Computed values

Al₃Ru₃WTi in Pmm2, orthorhombic by PET-MAD-S 1.6 (machine-learned potential) (remark: without LO-TO splitting) -> highest zone-center phonon 453 cm-1
NiCoCe₂N in P4/mmm, tetragonal by DFT-PBEsol (remark: without LO-TO splitting) -> highest zone-center phonon 834 cm-1
C₅H₈F₄N₂O in C2/c, monoclinic, at 1.5 GPa by r²SCAN+D3(BJ) (remark: without LO-TO splitting) -> highest zone-center phonon 3138 cm-1
CaBa₃Se₄ in P4/mmm, tetragonal by DFT (LDA) (remark: without LO-TO splitting) -> highest zone-center phonon 197 cm-1
ZnS in P3m1, at 2 GPa by DFT-PBEsol (remark: without LO-TO splitting) -> highest zone-center phonon 349 cm-1 [experiment: ZnS (F-43m) at ambient pressure: highest zone-centre phonon = 278 cm⁻¹ (at 16 K, by Raman scattering)]
Sn₂MgP₂ in R3̄m, rhombohedral by DFT-PBEsol (remark: without LO-TO splitting) -> highest zone-center phonon 274 cm-1
Ti2CrIr2NiAl2 in P-4m2 by DFT (r2SCAN) (remark: doubtful; without LO-TO splitting) -> highest zone-center phonon 362 cm-1
ZnPd₂RuSc₄ in R3̄m, rhombohedral by hybrid DFT (HSE06) (remark: without LO-TO splitting) -> highest zone-center phonon 258 cm-1
SnP₂O₆F₂ in P3̄, trigonal by SevenNet-0+D3(BJ) (machine-learned potential) (remark: without LO-TO splitting) -> highest zone-center phonon 1027 cm-1
C₁₇H₂₂B₁₀ in P1̄, triclinic, at 1 GPa by r²SCAN+D3(BJ) (remark: without LO-TO splitting) -> highest zone-center phonon 3233 cm-1
Ru₃Mo₂ in P3m1, trigonal by PET-OMAD-S (machine-learned potential) (remark: without LO-TO splitting) -> highest zone-center phonon 245 cm-1
RhCu₂Cl₆ in R3̄, rhombohedral by r²SCAN+D3(BJ) (remark: without LO-TO splitting) -> highest zone-center phonon 329 cm-1